Computed values

TiCo (P4/mmm), in the unit cell of TiIr | HSE06 (remark: doubtful) | net spin moment: 0.40 Bohr magnetons per atom
BaYCo2O5 (P4/mmm), magnetic moments reversed on every other (001) plane | HSE06 | net spin moment: 0.00 Bohr magnetons per atom
PbNiC2O6 (R-3m), at 5 GPa | PBEsol+U | net spin moment: 0.20 Bohr magnetons per atom
CoPt4Ge3 (I4/mmm) | SOGGA | net spin moment: 0.00 Bohr magnetons per atom
MoReS4 (P-6m2), external pressure of 0.5 GPa | rev-vdW-DF2 | net spin moment: 0.03 Bohr magnetons per atom
MnGeSe4 (P2/m), FM | r2SCAN+rVV10 | net spin moment: 0.46 Bohr magnetons per atom
HfTa2TiO8 (P2/m) | SCAN | net spin moment: 0.16 Bohr magnetons per atom
CsRbCdNiF6 (F-43m), spins alternating (001) planes | LDA | net spin moment: 0.00 Bohr magnetons per atom
CoPd3 (R-3m), external pressure of 15 GPa | HSE06 | net spin moment: 0.72 Bohr magnetons per atom; vs expt.: CoPd3 (alloy, Fm-3m) at ambient pressure: saturation moment per atom = 0.85 μB (magnetic induction)
NiRu3Co2 (Amm2), (100)-plane biaxial strain: +4.5% | MGGAC | net spin moment: 0.85 Bohr magnetons per atom
VSn2PtSe8 (P3m1), under uniaxial strain of +0.8% in the [0001] direction | HSEsol | net spin moment: 0.09 Bohr magnetons per atom
VMnFeAl (F-43m) | PBEsol+SOC | net spin moment: 0.24 Bohr magnetons per atom; vs expt.: saturation moment per atom = 0.21 μB (quaternary Heusler with Fe/Mn disorder, 3 K, isothermal magnetization)
ordered Zr0.5Ti0.5Co (Fm-3m), (111)-plane biaxial strain: -2.4% | MS2 | net spin moment: 0.49 Bohr magnetons per atom
Ba2LaIrO6 (C2/m) | r2SCAN | net spin moment: 0.20 Bohr magnetons per atom
Pb2CrWO6 (Fm-3m) | r2SCAN+rVV10 | net spin moment: 0.20 Bohr magnetons per atom
TaNbCo4Al2 (P4/mmm) | PBEsol+SOC | net spin moment: 0.49 Bohr magnetons per atom
V4ZrS10 (P-3m1), -1% biaxial strain in the (0001) plane | rev-vdW-DF2 | net spin moment: 0.15 Bohr magnetons per atom
EuIn2 (Imma) | PBEsol | net spin moment: 2.38 Bohr magnetons per atom
PbMoF6 (R-3) | r2SCAN | net spin moment: 0.25 Bohr magnetons per atom
Y4Rh2Co2BC (I4/mmm), -0.5% uniaxial strain along [001] | r2SCAN | net spin moment: 0.21 Bohr magnetons per atom
Ce2CN2O2 (P-3m1), in the unit cell of Yb2CN2O2 | r2SCAN | net spin moment: 0.29 Bohr magnetons per atom
FeRhPt (P4/nmm) | PBEsol | net spin moment: 0.97 Bohr magnetons per atom
Co2CrGaO6 (R3), (0001)-plane biaxial strain: +0.8% | HSE03 | net spin moment: 0.30 Bohr magnetons per atom
USb2 (P4/nmm), +1.5% uniaxial strain along [100], other dimensions held | PBEsol | net spin moment: 0.00 Bohr magnetons per atom